First-principles data

crystal	symmetry	system	measured	functional	remark	result
In3AlN4	P3m1	-	-	MS2	doubtful: it includes the strain energy of another functional's geometry	formation energy -0.2 eV atom⁻¹
zincblende boron phosphide	F-43m	under biaxial strain of +2.25% in the (001) plane, other dimensions fixed	-	r2SCAN+D3(BJ)-ATM	-	elastic strain energy 15.44 meV atom⁻¹; average in-plane normal stress (+ tensile, − compressive) 9.075 GPa
orthorhombic In4Ni2Ho5	Pbam	-	-	DFT-PBE	-	average volume per atom 23 Å^3/atom
pyrochlore Pt2Gd2O7	-	-	-	PBE+U	-	magnetization M 1.3 Bohr magnetons per atom
cubic perovskite RbMgF3	Pm-3m	-	-	DFT-PBE	without LO-TO splitting	top zone-centre optical mode 362 1/cm
BiAgCl4	-	isolated sheet, lattice parameters set to NaBiCl4 values	-	DFT-r2SCAN	doubtful	conduction-band effective mass 0.58 m_e
zincblende aluminum phosphide	F-43m	[001] axis strained uniaxially by +1.5%	unstrained AlP (zincblende, F-43m): static permittivity 9.8	DFT-PBE	-	εs 10
Na2SnMn3O8	Cmc21	-	-	DFT-r2SCAN	-	magnetization M 0.8 Bohr magnetons per atom
monoclinic ordered Ga0.25Al0.75N	Cm	P3m1 ordered phase	-	DFT-r2SCAN	-	average volume per atom 11 Å^3/atom
cubic CdAu2Pr	Fm-3m	under biaxial strain of +2.25% in the (001) plane, other dimensions fixed	-	DFT-PBEsol	not the ground state	density of states within about 0.2 eV of the Fermi energy 2.671 states/eV per atom; mean Fermi velocity ⟨vF⟩ 1.378 10⁵ m/s; near-EF spin polarization 75.51 %; largest on-site spin moment 2.009 Bohr magnetons; elastic strain energy 9.413 meV atom⁻¹; average in-plane normal stress (+ tensile, − compressive) 3.629 GPa
tetragonal WCu	P4/mmm	-	-	DFT-PBEsol	-	softest optical mode frequency at q = 0 (negative if unstable) 155.2 1/cm
tetragonal Ga2Sc2Mg	P4/mbm	+0.5% isotropic strain within the (001) plane	-	DFT-r2SCAN	-	density of states within about 0.2 eV of the Fermi energy 0.632 states/eV per atom
tetragonal ZnSnO2	P4mm	-	-	PBE+D3(BJ)	doubtful	conduction-band effective mass 0.32 m_e
ordered W0.5Mo0.5Te2	-	isolated sheet, isotropic in-plane strain of +2.4%	-	DFT-PBE	-	E_vac − E_CBM 4.1 eV
tetragonal SnO2 (tin dioxide)	P42/nmc	-	SnO2 (rutile, P42/mnm): band gap 3.8 eV (powder, UV-vis-NIR diffuse reflectance)	DFT-r2SCAN	-	calculated minimum vertical band gap 1.403 eV
rhombohedral BaTiO3	R3m	+2% biaxial strain in the (0001) plane	unstrained BaTiO3 (R3m): volume 12.83 Å³/atom (diffraction)	DFT-PBE	-	average volume per atom 14 Å^3/atom
orthorhombic SnGeTi2O8	Pmmm	[001] axis strained uniaxially by +0.8%	-	DFT-PBEsol	-	distance from germanium to the furthest atom in its first coordination sphere 1.977 Å; average lateral strain -0.080 %
monoclinic NiCo2PtB4	Pm	-	-	DFT-r2SCAN	-	calculated bandgap 0.0 eV
Zr2SiN4	Imma	-	-	MACE-MPA-0 (machine-learned potential)	-	K0 182 GPa
Hf2NbCN2	P-3m1	-	-	DFT-PBE	-	average volume per atom 12 Å^3/atom
rhombohedral ordered CdSe0.5Te0.5	R3m	-1.2% isotropic strain within the (0001) plane	-	PET-OMat-S+D3(BJ) (machine-learned potential)	without LO-TO splitting	top zone-centre optical mode 178 1/cm
Ti4CN3	Cmmm	+1.6% uniaxial strain along [001], other dimensions held	-	GFN1-xTB (tight binding)	-	elastic strain energy 3.131 meV atom⁻¹; uniaxial stress (tension positive) 6.061 GPa
tetragonal CuIr	P4/mmm	-	-	DFT-PBE	without LO-TO splitting	top zone-centre optical mode 238 1/cm
tetragonal SrC2	I4/mmm	+2% uniaxial strain along [001]	unstrained SrC2 (I4/mmm): highest zone-centre phonon 1852 cm⁻¹ (Raman)	PET-OMat-S (machine-learned potential)	without LO-TO splitting	top zone-centre optical mode 1836 1/cm